Simulation summary

LiNbS₂ in #156 / SevenNet-0 (machine-learned potential) / volume per atom 16 Å³/atom; vs experiment: LiNbS2 (P63/mmc): volume = 15.49 Å³/atom (diffraction)